Simulation summary

## YbUN₂ (space group #141)
r²SCAN results
net magnetic moment: 0.00 μB per atom

## SrMn₃O₆ (space group #162)
r²SCAN results
net magnetic moment: 0.00 μB per atom

## CaScZrN₃ (space group #156)
r²SCAN results
net magnetic moment: 0.00 μB per atom

## Lu2Tl (space group P63/mmc)
r²SCAN results
calculated band gap: 0.00 eV

## BaTiO3 (space group P-3m1)
r²SCAN results
formation energy: -3.37 eV per atom
observed: BaTiO3 (P4mm): formation enthalpy -1660 kJ/mol (298 K, Barin's thermochemical tables)

## V₂CrBC₂ (space group #63)
GGA-PBE results
net magnetic moment: 0.00 μB per atom

## Ca₅NiZn₂ (space group #69)
r²SCAN results
volume: 27.8 Å³ per atom

## NaMnO₂ (sodium manganese dioxide) (space group #59)
r2SCAN+U+rVV10 results
calculated band gap: 1.90 eV

## KAgF₃ (potassium trifluoroargentate(II)) (space group #227)
r²SCAN results
remark: the magnetic order is undecided
net magnetic moment: 0.20 μB per atom

## KNi₄Te₂Se₂ (space group #139)
r²SCAN results
formation energy: -0.43 eV per atom

## RbBaFe4As4 (space group P4/mmm)
r²SCAN results
largest atomic moment: 2.93 μB
magnetisation: 0.00 T
size of the spin polarisation at Fermi level: 0.0 %
lead of parallel spins over the best other order: -276 meV per magnetic atom

## Na2CdSi (space group P63/mmc)
r²SCAN results
formation energy: -0.10 eV per atom

## BeCoTe₂O₆ (space group #4)
r2SCAN+U results
volume: 13.5 Å³ per atom

## LiGaGe-type lithium zinc antimonide
r²SCAN results
volume: 20.2 Å³ per atom

## BaPd₅As₃ (space group #63)
r²SCAN results
formation energy: -0.68 eV per atom

## Sc₅Pt₈Al₃ (space group #221)
GGA-PBE results
net magnetic moment: 0.00 μB per atom